Calculated properties

As measured, BP (F-43m) has a smallest direct gap of 4.25 eV (film, photo- and electroreflectance). At the HLE17 level, cubic BP (-2% uniaxial strain along [110]) shows a theoretical minimum direct energy gap of 3.755 eV.
Experimentally, MgZnO2 (alloy, P63mc) has a band gap of 4.5 eV (film). At the HSE06 level, MgZnO₂ (space group R3m, #160) (-4.5% uniaxial strain along [11-20], other dimensions held) shows a theoretical minimum direct energy gap of 3.421 eV.